trigonal PtHfS₃Te in P3m1, +4.5% uniaxial strain parallel to [0001] by MN15-L (remark: doubtful) => hole mass (harmonic mean over directions) 2.279 m_e
trigonal LiCaLuF₆ (lithium calcium lutetium fluoride) in P3, uniaxial [11̄00] strain of +1.6%, laterally clamped by PBEsol => calculated smallest direct gap 7.647 eV
tetragonal TiNbN₂ (titanium niobium nitride) in P4/mmm, (001) in-plane biaxial strain of +1.6% by mBEEF => volume 10.3 Å³/atom
MoIr3 in Cmcm by PBEsol+DMFT => largest lasting moment of a d shell in the paramagnet 0.078 μB, largest instantaneous moment of a d shell 1.754 μB, mass enhancement of the quasiparticles 1.033
monoclinic Mn-Pd-Ni compound MnPd₂Ni₆ in C2/m by BEEF-vdW => magnetic moment 0.87 μB/atom
trigonal Cd₂Hg₂SeTe₃ in P3m1 by LAK => volume 36.2 Å³/atom
cubic Mg-Ir-Ni-In compound MgIrNiIn in F4̄3m by PBEsol => volume 15.1 Å³/atom
tetragonal Mg-Pt-Zn compound MgPt₄Zn₃ in I4/mmm, (100) in-plane biaxial strain of +1.2% by PBEsol => density of states within about 0.2 eV of the Fermi level 0.233 states/eV per atom, energy relative to the unstrained cell 2.734 meV/atom, mean in-plane stress, positive in tension 2.492 GPa
rhombohedral Sn₅STe₄ in R3̄m, at 2 GPa by r2SCAN => change in volume -3.895 %
trigonal VW₂Se₄Te₂ in P3m1 by LDA (remark: doubtful: it includes the strain energy of another functional's geometry) => formation energy -0.46 eV/atom
rhombohedral CsTaCl₆ (cesium tantalum chloride) in R3̄ by PET-MAD-S 1.6 (machine-learned potential) => elastic constant C11 17.21 GPa, elastic constant C12 8.52 GPa, elastic constant C13 4.06 GPa, elastic constant C33 20.50 GPa, elastic constant C44 1.49 GPa
Au2CdGeTe4 in Fmm2 by vdW-DF2 => density of states within about 0.4 eV of the Fermi level 0.242 states/eV per atom
monoclinic In₄Sc₂Te₃S₅ in Pm, shear strain of +2.25% between the [100] and [010] directions by rev-vdW-DF2 => density of states within about 0.4 eV of the Fermi level 0.332 states/eV per atom, energy relative to the unstrained cell 0.825 meV/atom, shear stress 0.423 GPa
Cd5Zn2Se3Te4 in R3m, +2.25% shear strain between [1-100] and [11-20] by MACE-MPA-0 (machine-learned potential) => energy relative to the unstrained cell 0.844 meV/atom, shear stress 0.377 GPa
monoclinic Sr₂Cs₂STe₂ in C2/m by HSE06 => formation energy -1.55 eV/atom
tetragonal CrCu₂ZnN (chromium copper zinc nitride) in P4/mmm by SevenNet-0 (machine-learned potential) => shear modulus (Hill average) 29.73 GPa, Young's modulus (Hill average) 83.60 GPa, elastic constant C11 213.2 GPa, elastic constant C12 105.8 GPa, elastic constant C13 109.6 GPa, elastic constant C33 268.9 GPa
rhombohedral Ti-W-Mo-Co compound TiW₂Mo₃Co₇ in R3m by v2-sregTM => density of states within about 0.4 eV of the Fermi level 1.223 states/eV per atom, spin polarisation near the Fermi level -13.39 %, largest spin moment on one atom 1.293 μB
tetragonal Ni-Cu-Al compound Ni₂Cu₂Al₃ in I4mm, (001) in-plane biaxial strain of +2.4% by PET-MAD-S 1.6 (machine-learned potential) => energy relative to the unstrained cell 6.657 meV/atom, mean in-plane stress, positive in tension 3.825 GPa
triclinic C₄H₆N₄O₃S₂ in P1̄ by r2SCAN+D3(BJ) (remark: doubtful) => hole mass (harmonic mean over directions) 6.058 m_e
ScRhH6 in R-3m by PBEsol => elastic constant C33 150.1 GPa, elastic constant C44 32.63 GPa, Poisson's ratio (Hill average) 0.298, longitudinal speed of sound in a polycrystal 5.799 km/s, transverse speed of sound in a polycrystal 3.108 km/s, elastic Debye temperature 539.3 K
tetragonal Na₂MnSnS₄ (sodium manganese tin sulfide) in I4̄ by r2SCAN => calculated band gap 2.11 eV [measured: NaSn0.5Mn0.5S2 (alloy, trigonal, R-3m): band gap 0.7 eV]
tetragonal Mg₂AgAlTe₄ (magnesium silver aluminum telluride) in I4̄2m by vdW-DF-cx => volume 32.2 Å³/atom
monoclinic C₄H₂N₁₀O₇ in Pc, at 3 GPa by PET-OMAD-S+D3(BJ) (machine-learned potential) => volume 9.4 Å³/atom [measured: C4H2N10O7 (Pc) at ambient pressure: volume 10.80 Å³/atom (173 K, diffraction)]
Ni3Cu3Ga2 in Pmmm by r2SCAN+SOC => density of states within about 0.2 eV of the Fermi level 0.333 states/eV per atom